Computed values

orthorhombic magnesium aluminate (MgAl$_{2}$O$_{4}$) (space group #64) by DD-RSH-CAM => calculated VBM–CBM gap 7.49 eV
orthorhombic hafnium disulfide (HfS$_{2}$) (space group #29) by BLYP => calculated VBM–CBM gap 1.14 eV; vs measured: HfS2 (P-3m1): band gap 1.96 eV
In4SnSb2Se (space group Ama2) by DFT (r2SCAN) => calculated VBM–CBM gap 0.00 eV
tetragonal CdZnTe$_{2}$ (space group #115), +3% uniaxial deformation along [110] by HSEsol => calculated VBM–CBM gap 1.50 eV
C14 TaCo$_{2}$ (space group #194), (10$\bar{1}$0) in-plane biaxial strain of +2.4% by DFT (PBEsol) => calculated VBM–CBM gap 0.00 eV
hexagonal NbAuGa (space group #187), using the ZrAuGa cell parameters by AM05 (remark: doubtful: it relaxed to a cell whose proportions differ from the given one's by over 8%) => calculated VBM–CBM gap 0.00 eV
Ni3Sn (space group I4/mmm) by hybrid DFT (HSE06) => calculated VBM–CBM gap 0.00 eV; vs measured: Ni3Sn (P63/mmc): band gap 0 eV (metallic, no gap)
K4CuAgSbBi (space group Cm), +1.5% uniaxial strain along [001], other dimensions held by ωB97X => calculated VBM–CBM gap 5.22 eV
orthorhombic Ba$_{4}$Au$_{2}$BiP (space group #47) by hybrid DFT (HSE06) => calculated VBM–CBM gap 0.16 eV
trigonal HfPt$_{4}$Se$_{7}$Te$_{3}$ (space group #156), using the HfSn$_{4}$Se$_{7}$Te$_{3}$ cell parameters by r2SCAN+rVV10 => calculated VBM–CBM gap 0.00 eV
hexachlorobenzene (C$_{6}$Cl$_{6}$) by r2SCAN+D3(BJ) => calculated VBM–CBM gap 3.44 eV
tetragonal Au$_{9}$ZnGa$_{2}$ (space group #123) by vdW-DF-C09 => calculated VBM–CBM gap 0.00 eV
rhombohedral SiGe$_{4}$ (space group #166), at 3 GPa by GW (G0W0@HSE06) => calculated VBM–CBM gap 0.95 eV; vs measured: Ge0.8Si0.2 (diamond, random alloy, Fd-3m) at ambient pressure: band gap 0.85 eV (300 K)
trigonal IrNi$_{3}$Ag$_{6}$Al$_{2}$ (space group #156), using the IrNi$_{3}$Cu$_{6}$Al$_{2}$ cell parameters by hybrid DFT (HSE06) => calculated VBM–CBM gap 0.00 eV
rhombohedral cobalt(III) chloride (CoCl$_{3}$) (space group #148) by GW (G0W0@HSE06) => calculated VBM–CBM gap 4.58 eV
Pd2AgGe (space group P4/mmm) by hybrid DFT (HSE06) => calculated VBM–CBM gap 0.00 eV
hexagonal Sr$_{2}$Zn$_{3}$Al (space group #187), (11$\bar{2}$0) in-plane biaxial strain of +2% by WC => calculated VBM–CBM gap 0.00 eV
rhombohedral HgBeS$_{2}$ (space group #160) by DFT (r2SCAN) => calculated VBM–CBM gap 1.20 eV
tetragonal Li$_{2}$WS$_{4}$ (space group #121) by r2SCAN+rVV10 => calculated VBM–CBM gap 2.00 eV
tetragonal Mn$_{2}$Fe$_{3}$Co$_{2}$Ni$_{3}$ (space group #123) by HISS => calculated VBM–CBM gap 0.00 eV
tetragonal Hg$_{3}$Zn$_{2}$S$_{5}$ (space group #119), using the Cd$_{3}$Zn$_{2}$S$_{5}$ cell parameters by DFT (PBEsol) => calculated VBM–CBM gap 0.25 eV
1T-niobium diselenide (space group #164), +2.4% uniaxial deformation along [11$\bar{2}$0] by N12-SX => calculated VBM–CBM gap 0.00 eV; vs measured: unstrained NbSe2 (trigonal prismatic polymorph): band gap 0 eV (a metal, no gap)
monoclinic C$_{6}$H$_{6}$N$_{2}$OS$_{2}$ (space group #4) by rVV10 => calculated VBM–CBM gap 1.62 eV
cubic NaGdRuH$_{6}$ (space group #216) by DFT (PBEsol) => calculated VBM–CBM gap 2.15 eV